Computed values

Compound; Space group; Case; Theory; Driving force to decompose in water at pH 7 and 1.23 V [eV per atom]; Share of its atoms other than O and H that dissolve or leave as gas at pH 7 and 1.23 V [%]; Volume of the solids with oxygen that it turns into at pH 7 and 1.23 V, over its own
ZrO2; P42/nmc; pH: 7; a Pourbaix diagram (r2SCAN, with tabulated energies of ions and oxides); 0.00; 0.00; 0.0
Zr8C3N2; C2/m; pH: 7; a Pourbaix diagram (r2SCAN, with tabulated energies of ions and oxides); 6.72; 38; 1.4
Zr4InN2; Cmcm; pH: 7; a Pourbaix diagram (r2SCAN, with tabulated energies of ions and oxides); 5.93; 29; 1.8
orthorhombic MnCoSi; -; pH: 7; a Pourbaix diagram (r2SCAN, with tabulated energies of ions and oxides); 5.07; 33; 1.5
InNbO4; P2/c; pH: 7; a Pourbaix diagram (r2SCAN, with tabulated energies of ions and oxides); 0.00; 0.00; 0.0
Ca6SnO8; Fm-3m; pH: 7; a Pourbaix diagram (r2SCAN, with tabulated energies of ions and oxides); 0.56; 86; 0.2
HfNiAl; P-62m; pH: 7; a Pourbaix diagram (r2SCAN, with tabulated energies of ions and oxides); 6.65; 33; 1.8
B2S2O9; C2; pH: 7; a Pourbaix diagram (r2SCAN+rVV10, with tabulated energies of ions and oxides); 0.39; 100; 0.0
GeO; P212121; pH: 7; a Pourbaix diagram (r2SCAN, with tabulated energies of ions and oxides); 1.57; 100; 0.0
Ga4GeSb2Te; I-42m; pH: 7; a Pourbaix diagram (r2SCAN+rVV10, with tabulated energies of ions and oxides); 4.81; 12; 1.0
Nb3SeI3Br4; P3m1; pH: 7; a Pourbaix diagram; 2.32; 73; 0.4